Simulation summary

Compound	Space group	Case	expt.	Functional	Remark	Result
Ti5GeSi2	I4/mcm	-	-	DFT-r2SCAN	-	lattice constant a 6.572 Å; lattice constant c 11.51 Å; density 4.920 g/cm³; mean distance to the nearest neighbour 2.558 Å
Pt	R-3m	-	Pt (cubic, Fm-3m): density = 21.4 g/cm³	DFT-r2SCAN	-	lattice constant a 2.748 Å; lattice constant c 21.15 Å; density 21.08 g/cm³; mean distance to the nearest neighbour 2.748 Å
W<sub>3</sub>Si<sub>2</sub>	P4/mbm	-1% biaxial strain in the (001) plane	-	DFT-r2SCAN	-	lattice constant a 6.498 Å; lattice constant c 3.354 Å; density 14.25 g/cm³; mean distance to the nearest neighbour 2.494 Å; shortest distance from W to its first shell of neighbours 2.525 Å; longest distance from W to its first shell of neighbours 2.551 Å
V<sub>2</sub>Ga<sub>3</sub>	P-1	-	-	DFT-r2SCAN	-	lattice constant a 3.401 Å; lattice constant b 4.843 Å; lattice constant c 4.940 Å; density 7.230 g/cm³; mean distance to the nearest neighbour 2.603 Å
Ni4In3Sn2Sb	P3m1	-1.2% biaxial strain in the (0001) plane	-	DFT-r2SCAN	-	lattice constant a 4.059 Å; lattice constant c 12.91 Å; density 8.455 g/cm³; mean distance to the nearest neighbour 2.552 Å; shortest distance from Sb to its first shell of neighbours 2.629 Å; longest distance from Sb to its first shell of neighbours 2.660 Å
15R-ZnS	R3m	-	a = 3.82, c = 46.8 Å (15R, hexagonal axes); ZnS (phase not stated): density = 4.09 g/cm³ (300 K)	DFT-r2SCAN	-	lattice constant a 3.806 Å; lattice constant c 46.79 Å; density 4.135 g/cm³; mean distance to the nearest neighbour 2.333 Å; shortest distance from Zn to its first shell of neighbours 2.331 Å; longest distance from Zn to its first shell of neighbours 2.338 Å
ordered In<sub>0.125</sub>Al<sub>0.875</sub>As<sub>0.875</sub>Sb<sub>0.125</sub>	Cm	-	-	DFT-HSE06	-	lattice constant a 13.53 Å; lattice constant b 4.093 Å; lattice constant c 14.20 Å; density 4.073 g/cm³; mean distance to the nearest neighbour 2.475 Å; β of the conventional cell 100.0 °
InGa4N2As3	R3m	-2.4% uniaxial strain along [11-20]	-	DFT-PBEsol	-	lattice constant a 3.739 Å; lattice constant c 47.16 Å; density 5.748 g/cm³; mean distance to the nearest neighbour 2.209 Å; shortest distance from Ga to its first shell of neighbours 1.934 Å; longest distance from Ga to its first shell of neighbours 2.470 Å
Fe<sub>6</sub>CoMn<sub>2</sub>Ni<sub>3</sub>	P4mm	-	-	DFT-PBEsol	doubtful	lattice constant a 2.456 Å; lattice constant c 21.11 Å; density 8.868 g/cm³; mean distance to the nearest neighbour 2.452 Å
LaHgGa	P63/mmc	-	-	DFT-PBEsol	-	lattice constant a 4.674 Å; lattice constant c 7.744 Å; density 9.274 g/cm³; mean distance to the nearest neighbour 2.906 Å
W<sub>3</sub>GaC<sub>2</sub>	P6<sub>3</sub>/mmc	-1.6% biaxial strain in the (0001) plane	-	DFT-r2SCAN	-	lattice constant a 3.016 Å; lattice constant c 18.57 Å; density 14.65 g/cm³; mean distance to the nearest neighbour 2.226 Å; shortest distance from Ga to its first shell of neighbours 2.773 Å; longest distance from Ga to its first shell of neighbours 3.016 Å
ZrTiO4	P-421m	-1% uniaxial strain along [001]	unstrained ZrTiO4 (orthorhombic, Pbcn): density = 5.15 g/cm³ (theoretical density from unit cell)	DFT-PBEsol	-	lattice constant a 4.739 Å; lattice constant c 6.137 Å; density 4.895 g/cm³; mean distance to the nearest neighbour 1.967 Å; shortest distance from Ti to its first shell of neighbours 1.935 Å; longest distance from Ti to its first shell of neighbours 2.016 Å
Ba2ZnUO6	Fm-3m	-	a = 8.397 Å (experimental value quoted from Galasso)	DFT-PBEsol	-	lattice constant a 8.347 Å; density 7.700 g/cm³; mean distance to the nearest neighbour 2.250 Å
Sr<sub>3</sub>Ga<sub>2</sub>As<sub>4</sub>	C2/m	+0.5% uniaxial strain along [010]	unstrained Sr3Ga2As4 (C2/c): density = 4.847 g/cm³ (single crystal, 200 K, calculated from X-ray cell)	DFT-r2SCAN	-	lattice constant a 14.25 Å; lattice constant b 4.270 Å; lattice constant c 10.26 Å; density 4.699 g/cm³; mean distance to the nearest neighbour 2.651 Å; shortest distance from As to its first shell of neighbours 2.406 Å
Cu2HgSnS4	I-42m	at 2 GPa	Cu2HgSnS4 (tetragonal, I-42m) at ambient pressure: a = 5.575 Å, density = 5.56 g/cm³	DFT-r2SCAN	-	lattice constant a 5.540 Å; lattice constant c 10.83 Å; density 5.739 g/cm³; mean distance to the nearest neighbour 2.336 Å; shortest distance from S to its first shell of neighbours 2.285 Å; longest distance from S to its first shell of neighbours 2.551 Å
ordered Sn<sub>0.2</sub>Ge<sub>0.8</sub>Se<sub>0.6</sub>Te<sub>0.4</sub>	I4mm	+1% biaxial strain in the (110) plane	-	DFT-r2SCAN	-	lattice constant a 4.168 Å; lattice constant c 30.40 Å; density 5.669 g/cm³; mean distance to the nearest neighbour 2.680 Å; shortest distance from Ge to its first shell of neighbours 2.538 Å; longest distance from Ge to its first shell of neighbours 3.428 Å